[SevenNet-l3i5 (machine-learned potential)] Ga6Al2P3As5 in Pm, neutral P vacancy (site 2 of 3), 32-atom cell, from the pure elements: ΔE_f = 3.05 eV
[SevenNet-0 (machine-learned potential)] Ca2Sc2AlZn7 in Pm, No. 6, well-separated dopants: pair interaction energy (negative = attractive) = -0.010 eV
[HSE06] Rb2NaCuF6 in Fm-3m, No. 225: calculated energy gap = 3.60 eV
[PBEsol] Ti2Cu3Si in P63/mmc: C13 = 97.14 GPa, C33 = 295.3 GPa, C44 = 88.62 GPa, largest single-site spin moment (m_max) = 0.913 μ_B, Poisson's ratio (Voigt–Reuss–Hill average) = 0.265, speed of sound (longitudinal, polycrystalline) = 6.544 km s⁻¹
[SCAN+rVV10] Ta3Nb2TiC6 in P1, No. 1, neutral point defect Va_C (site 5 of 6), 24-atom cell, μ_i = μ_i(pure element) (remark: doubtful: it includes the strain energy of another functional's geometry): ΔE_f = 0.67 eV
[r2SCAN] CaCu2O3 in Pmmn, No. 59: cell length a = 4.085 Å, b-axis lattice constant = 10.07 Å, cell parameter along the c axis = 3.560 Å [measured: a = 9.949 Å (orthorhombic buckled two-leg ladder, 10 K, Pmmn setting, neutron powder diffraction, on the paper's own axes)]
[r2SCAN] LaSc5Rh4 in P4/mmm, No. 123 (remark: doubtful): density of states within about 0.2 eV of the Fermi energy = 0.578 states/eV per atom
[PBEsol] CaTlSbCl6 in P312, No. 149: B_0 = 16 GPa
[rVV10] GeGaSbSe in P3m1, No. 156, free-standing 2D crystal, thickness 1 layer: calculated energy gap = 0.57 eV
[TM] MgAcReO6 in P312, neutral Re interstitial, 27-atom cell, from the pure elements (remark: doubtful: it includes the strain energy of another functional's geometry): ΔE_f = 1.82 eV
[r2SCAN] Sn3BiTe4 in R-3m, neutral O interstitial, 32-atom cell: density of states within about 0.4 eV of the Fermi energy = 0.338 states/eV per atom
[HSE06] OsGa2 in Fddd: calculated energy gap = 1.31 eV